Simulation summary

Hf2Be4O in P-6m2 by DFT (r2SCAN) → shear modulus 112.4 GPa, Young's modulus E 267 GPa
Ta2ReRu in Fm-3m by DFT-PBE → shear modulus 113.8 GPa, Young's modulus E 299 GPa
ThCoIn in Pnma, without spin polarization by DFT (r2SCAN) → shear modulus 28 GPa, Young's modulus E 78 GPa
LuIr2B in P6222 by DFT-PBE → shear modulus 27 GPa, Young's modulus E 78 GPa
KBaAu2Sb2 in P-3m1 by r²SCAN+rVV10 → shear modulus 21 GPa, Young's modulus E 54 GPa
LuMgCu in P-62m, without spin polarization by DFT (r2SCAN) → shear modulus 24 GPa, Young's modulus E 65 GPa
gadolinium hexaboride in Pm-3m by DFT-PBE → shear modulus 97 GPa, Young's modulus E 244 GPa; vs experiment: Young's modulus = 209 GPa (polycrystal, 96.7% dense)
LaPt2B in P6222, without spin polarization by DFT-PBE → shear modulus 34 GPa, Young's modulus E 94 GPa
La3HgN in Imma, without spin polarization by DFT (r2SCAN) → shear modulus 29 GPa, Young's modulus E 76 GPa
GdAg2 in I4/mmm by DFT (r2SCAN) → shear modulus 29 GPa, Young's modulus E 76 GPa
lithium niobite (LiNbO2) by DFT (r2SCAN) → shear modulus 111 GPa, Young's modulus E 273 GPa
Gd2Pt3AuGe4 in P-4m2 by DFT (r2SCAN) → shear modulus 34 GPa, Young's modulus E 93 GPa
Na3Ni10O20 in P-1 by r²SCAN+rVV10 → shear modulus 41 GPa, Young's modulus E 104 GPa
V3Si5P in C2 by DFT (r2SCAN) → shear modulus 164.1 GPa, Young's modulus E 381 GPa
Lu2ReOs3 in P63/mmc, without spin polarization by DFT (r2SCAN) → shear modulus 51 GPa, Young's modulus E 143 GPa
Hf6NiPd2 in I4/mcm by DFT-PBE → shear modulus 15 GPa, Young's modulus E 45 GPa